- BaMgS2 (P4/mmm): PBE0@PBE computed band gap 2.46 eV
- zinc-blende AlP (F-43m), +1.6% biaxial strain in the (110) plane: r2SCAN+D3(BJ) computed band gap 1.81 eV; vs measured: unstrained AlP (F-43m): band gap = 2.45 eV (300 K)
- alpha-AlH3, at p = 20 GPa: GW (G0W0 from PBE) computed band gap 4.49 eV; vs measured: AlH3 (R-3c) at ambient pressure: optical gap = 3.72 eV (powder, UV-vis diffuse reflectance absorption edge)
- Nb2VB6 (R-3m): DFT (r2SCAN) computed band gap 0.00 eV
- AsB2N (P-4m2), +2% (100) biaxial strain, out-of-plane dimension fixed: GFN1-xTB (tight binding) computed band gap 1.88 eV
- In2GaP3 (I-4m2): HSE06@PBE computed band gap 1.57 eV
- antifluorite Na2O: PBEsol+SOC computed band gap 1.96 eV
- CuAu-ordered Ga0.5Al0.5N: r2SCAN+rVV10 computed band gap 3.36 eV
- half-Heusler LiNZn: PBE0@PBE computed band gap 2.54 eV; vs measured: band gap = 1.91 eV (at an unstated temperature)
- ordered Ge0.25Si0.75 (P-4m2), (001) in-plane biaxial strain of -1.6%: GW (G0W0 from PBE) computed band gap 0.63 eV
- GePbSeTe (R3m): DFT (PBEsol) computed band gap 0.40 eV
- B1 INa, at p = 0.5 GPa: GW (G0W0 from PBE) computed band gap 5.71 eV; vs measured: INa (Fm-3m) at ambient pressure: band gap = 5.8 eV
- YGaN2 (P-4m2), -1% biaxial strain in the (001) plane: PBE0@PBE computed band gap 2.30 eV
- delafossite CuInO2: DFT (r2SCAN) computed band gap 0.74 eV
- AuCs (Pm-3m), (001) in-plane biaxial strain of -0.5%: hybrid DFT (HSE06) computed band gap 1.00 eV; vs measured: unstrained AuCs (Pm-3m): optical gap = 2.6 eV (optical absorption)
- ordered Sc0.5In0.5N (P-4m2), (001) in-plane biaxial strain of +2%: GW (G0W0 from PBE) computed band gap 2.15 eV
- 6H-CSi (P63mc), initial structure: P63mc, variant 1: RPBE computed band gap 2.04 eV; vs measured: band gap = 3.05 eV (6H, approximate)
- WNbMo2 (P2/m), on the lattice of TaNbMo2: DFT (r2SCAN) computed band gap 0.00 eV
- BNi (Cmcm), -3.6% (100) biaxial strain, out-of-plane dimension fixed: DFT (LDA) computed band gap 0.00 eV; vs measured: unstrained BNi (Cmcm): band gap = 0 eV (metallic, no gap)
- AlSb (F-43m), at 2 GPa: DFT (r2SCAN) computed band gap 1.47 eV; vs measured: AlSb (F-43m) at ambient pressure: band gap = 1.63 eV (300 K)
- otavite (CCdO3), constrained to the CaCO3 lattice: DFT (PBEsol) computed band gap 2.43 eV
- cubic Li3Sb, shear strain of +5.4% between the [001] and [110] directions: HSE06@PBE computed band gap 1.04 eV; vs measured: unstrained Li3Sb (β, Fm-3m): band gap = 1.25 eV
- antifluorite Li2Se, uniaxial strain ε = -0.8% along [001]: DFT (r2SCAN) computed band gap 3.43 eV
- L12 Co3Ta (Pm-3m), uniaxial strain ε = +1% along [001]: DFT (PBEsol) computed band gap 0.00 eV